- BaGe$_2$ (space group #164): DFT-PBEsol average volume per atom 27.2 Å^3/atom; vs lab value: BaGe2 (I41/amd): volume = 27.93 Å³/atom (diffraction)
- ordered BaAg$_2$ZnSi$_{0.5}$Ge$_{0.5}$ (space group #31), m/n superlattice, m = 2, n = 2: DFT-HSE06 average volume per atom 23.4 Å^3/atom
- SrCaVO$_3$ (space group #13), m/n superlattice, m = 2, n = 2: DFT-r2SCAN (remark: not the ground state) average volume per atom 13.3 Å^3/atom
- Zr6GeBi2 (space group P-6): DFT-r2SCAN average volume per atom 22.9 Å^3/atom
- NbRu$_2$Zn (space group #123): DFT-r2SCAN average volume per atom 14.6 Å^3/atom
- ErIrGe$_3$ (space group #107): DFT-PBEsol average volume per atom 18.8 Å^3/atom
- ordered Cd$_{0.5}$Hg$_{0.5}$Se (space group #129), m/n superlattice, m = 2, n = 2: DFT-r2SCAN average volume per atom 23.5 Å^3/atom
- CVMo (space group #156), m/n superlattice, m = 1, n = 1: DFT-r2SCAN average volume per atom 11.6 Å^3/atom